First-principles data

[SevenNet-0+D3(BJ) (machine-learned potential)] wurtzite AsGa: volume = 23 Å³/atom [observed: AsGa (F-43m): volume 22.59 Å³/atom (diffraction)]
[r²SCAN] cubic GaP: volume = 21 Å³/atom [observed: volume 20.24 Å³/atom (diffraction)]
[GGA-PBE] fluorite-type Cl2Sr: volume = 29 Å³/atom [observed: volume 28.30 Å³/atom (diffraction)]
[MACE-MPA-0 (machine-learned potential)] CdHg2Zn3Se6 (Cm): volume = 27 Å³/atom
[MACE-MPA-0 (machine-learned potential)] tetragonal barium tantalum tin oxide Ba2TaSnO6 (#123): volume = 15 Å³/atom
[GGA-PBE] Co2Ni2Si3Ge (Pm): volume = 12 Å³/atom
[MACE-MPA-0+D3(BJ) (machine-learned potential)] orthorhombic cesium oxide CsO (#71): volume = 27 Å³/atom [observed: volume 26.11 Å³/atom (diffraction)]
[GGA-PBE] tetragonal CHf2N (#123), 3:3 superlattice: volume = 12 Å³/atom
[r²SCAN] rhombohedral Mo-W compound MoW3 (#166): volume = 16 Å³/atom
[PET-OMat-S (machine-learned potential)] AlW2 (Fmmm): volume = 16 Å³/atom
[GGA-PBE] monoclinic bismuth antimonide BiSb (#11), 2:2 superlattice: volume = 35 Å³/atom
[GGA-PBEsol] orthorhombic As2BiCo2Pd2Sb (#25), 1:1 superlattice: volume = 17 Å³/atom
[PBE+D3(BJ)] trigonal Pt2SSeTe2 (#156), 1:1 superlattice: volume = 21 Å³/atom
[PET-OMAD-S (machine-learned potential)] orthorhombic scandium vanadium gallium arsenide ScVGaAs (#31): volume = 16 Å³/atom
[r²SCAN] tetragonal Ag-In-Sn compound Ag2In5Sn (#99): volume = 24 Å³/atom
[PET-MAD-S 1.6 (machine-learned potential)] hexagonal lithium scandium sulfide LiScS2 (#187): volume = 21 Å³/atom
[GGA-PBE] orthorhombic molybdenum tungsten silicide MoWSi4 (#59), 2:2 superlattice: volume = 14 Å³/atom
[MACE-MPA-0 (machine-learned potential)] hexagonal niobium carbide NbC (#187): volume = 12 Å³/atom [observed: NbC (Fm-3m): volume 11.16 Å³/atom (diffraction)]
[AM05] trigonal lithium fluoride Li2F (#164): volume = 12 Å³/atom
[GGA-PBEsol] orthorhombic Ta-W-Mo compound TaWMo4 (#65), 1:1 superlattice: volume = 16 Å³/atom
[MACE-MPA-0 (machine-learned potential)] monoclinic indium aluminum gallium arsenide In2AlGaAs4 (#6), 2:2 superlattice: volume = 27 Å³/atom
[GGA-PBEsol] orthorhombic InK2O2Se2Tl (#25), 1:1 superlattice: volume = 26 Å³/atom
[GGA-PBEsol] monoclinic As2Ge2P2PbSn (#8), 2:2 superlattice: volume = 21 Å³/atom
[MACE-MPA-0 (machine-learned potential)] trigonal chromium molybdenum nitride CrMoN2 (#164): volume = 9 Å³/atom